| compound | symmetry | case | method | remark | result | measured |
|---|---|---|---|---|---|---|
| SnGeSi6O16 | C2 | neutral O vacancy (site 2 of 8), 24-atom cell, from the pure elements | SevenNet-l3i5 (machine-learned potential) | - | energy of formation 5.07 eV | - |
| C₂PbSi(11-20) surface | #156 | 6.8 Å film | PBE | - | conduction band minimum below the vacuum level 4.62 eV | - |
| CuSn4 | Ccce | - | r2SCAN | - | average DOS within approximately ±0.2 eV of the Fermi level 0.399 states/eV per atom | - |
| MoS₂Se₂Ta | #187 | As(S), 1 in 8 | PET-OMAD-S (machine-learned potential) | doubtful: it includes the strain energy of another functional's geometry | ΔE_sub 1.35 eV | - |
| HgZnSe2 | R3m | neutral Hg-on-Zn antisite, 28-atom cell | PBEsol | - | computed HOMO-LUMO gap 0.000 eV | - |
| TiHfCN | I-4m2 | neutral C vacancy (next to 4 Hf and 2 Ti), 32-atom cell | r2SCAN | - | average DOS within approximately ±0.4 eV of the Fermi level 0.328 states/eV per atom | - |
| SeTi | #62 | Vac(Se)⁰, 32-atom cell, Se-rich | PET-OMAD-S (machine-learned potential) | - | energy of formation 4.15 eV | - |
| MoSe₄W | #59 | nanosheet, 3 layers | WC | - | conduction band minimum below the vacuum level 4.01 eV | - |
| rutile O₂V | #136 | Bi(V), 1 in 8 | PBE | - | lattice constant a 4.655 angstrom; cell parameter along the c axis 2.961 angstrom; mean dopant-site bond length (CN = 6) 2.257 angstrom; per-atom volume change ΔV/V_0 7.122 % | - |
| wurtzite CSi | - | C(Si)⁰, 36-atom cell | PBE | - | mean outward NN displacement Δr around the defect -0.207 angstrom; maximum host-atom displacement Δr_max 0.208 angstrom | - |
| NbMoS4 | Cm | - | PBE | - | average DOS within approximately ±0.4 eV of the Fermi level 0.359 states/eV per atom | - |
| Ge2SnSi3N8 | C2 | - | SevenNet-l3i5 (machine-learned potential) | - | G_VRH 95.38 GPa; Young's modulus (Voigt–Reuss–Hill average) 247.6 GPa; maximum phonon frequency at Γ (simulation cell) 924.7 cm^-1; enthalpy of mixing ΔH_mix from the I-42d end members GeSi₂N₄ and GeSn₂N₄ 60.13 meV per atom; VRH Poisson's ratio 0.298; calculated Vickers hardness (empirical relation) 14.40 GPa | - |
| Ba₃Nb₂O₉Sr | #164 | F(O) (6-fold site), 1 in 18 | PBE+rVV10L | - | computed largest gap near E_F 2.956 eV; computed HOMO-LUMO gap 0.000 eV | - |
| SSeSi | #156 | - | r2SCAN+D3(BJ) | - | computed VBM–CBM gap 0.91 eV | - |
| C₁₀HfSi₈Ti | #8 | - | GFN1-xTB (tight binding) | - | G_VRH 91.22 GPa; Young's modulus (Voigt–Reuss–Hill average) 234.2 GPa; maximum phonon frequency at Γ (simulation cell) 791.4 cm^-1; enthalpy of mixing ΔH_mix from the Imm2 end members TiSi₄C₅ and HfSi₄C₅ -24.13 meV per atom | - |
| AlGa₂N₃ | #186 | Vac(N)⁰ (next to 3 Al and 1 Ga), 36-atom cell | PBE | doubtful: the moment doesn't fit the electron count, so bands are partly filled on this k-mesh | net μ_spin per cell 0.800 μ_B; highest spin magnetic moment among all atomic sites 0.042 μ_B | - |
| bismoclite (BiClO) | - | nanosheet, 2 layers | revTPSS | - | ionization energy 7.51 eV | - |
| NbSb2 | C2/m | - | PBEsol | - | lattice constant a 10.23 angstrom; b-axis lattice constant 3.613 angstrom; cell parameter along the c axis 8.307 angstrom; density ρ 8.405 g/cm^3; average nearest-neighbor distance 2.840 angstrom; β angle of the conventional unit cell 120.0 deg | a = 10.237, b = 3.631, c = 8.331 Å (polycrystal, 295 K, X-ray diffraction, on the paper's own axes), density 8.22 g/cm³ (monoclinic) |
| SSeSn₄Te₂ | #10 | S(Se)⁰, under -1.5% of biaxial strain in the (001) plane (on the ordered crystal's own axes), 32-atom cell, from the pure elements | LDA | - | energy of formation -0.12 eV | - |
| HgSeSnTe | #6 | In(Hg) (next to 1 Se and 5 Te), under -1.6% of biaxial strain in the (100) plane ({100} on the underlying tetragonal axes), 1 in 8 | rVV10 | - | ΔE_sub -0.73 eV | - |
| ilmenite-type KO₃Sb(10-11) surface | - | 18.2 Å film | PBEsol | - | computed minimum vertical band gap 2.511 eV | - |
| rhombohedral S₂W | - | - | LDA | - | computed VBM–CBM gap 0.83 eV | optical gap 2.07 eV (3R) |
| NbO₈TaY₂ | #5 | Vac(Y)⁰ (site 2 of 2), 24-atom cell | PBE | - | net μ_spin per cell 3 μ_B; highest spin magnetic moment among all atomic sites 0.594 μ_B | - |
| Al₂As₃In(1 0 0) surface | #119 | 8.2 Å film | PBEsol | - | conduction band minimum below the vacuum level 4.20 eV | - |